Computed values

DFT (r2SCAN) predicts that NbPO5 [No. 84] has a theoretical minimum direct band gap of 2.11 eV. DFT (r2SCAN) predicts that Sr3LaScN4 [P21/c] has a theoretical minimum direct band gap of 1.33 eV. hybrid DFT (HSE06) gives Bi3O2SeSCl [I4mm] a theoretical minimum direct band gap of 1.32 eV. hybrid DFT (HSE06) predicts that Be3As2 [Ia-3] has a theoretical minimum direct band gap of 1.26 eV. hybrid DFT (HSE06) predicts that Cs3RbCaCr3Br6Cl6 [R-3] has a theoretical minimum direct band gap of 2.38 eV. hybrid DFT (HSE06) gives LiNiO2 [No. 88] a theoretical minimum direct band gap of 2.68 eV, a density of 4.89 g/cc and a signed distance to the hull of all other phases (positive above) of -11 meV/atom. In experiments on LiNiO2 (R-3m), the band gap is 0.4 eV (powder) and the density is 4.78 g/cm³. r2SCAN+rVV10 predicts that Ge2SiP4 [I-4] has a theoretical minimum direct band gap of 0.74 eV. DFT (r2SCAN) predicts that Sr2Y2O5 [No. 62] has a theoretical minimum direct band gap of 3.50 eV. hybrid DFT (HSE06) predicts that Mg2NbN3 [No. 15] has a theoretical minimum direct band gap of 1.72 eV. DFT (r2SCAN) predicts that PdHf2O6 [Pca21] has a theoretical minimum direct band gap of 0.64 eV. r2SCAN+rVV10 predicts that In4As2S3 [No. 1] has a theoretical minimum direct band gap of 1.00 eV. r2SCAN+U+rVV10 gives Cs3MnI5 [No. 140] a theoretical minimum direct band gap of 3.51 eV.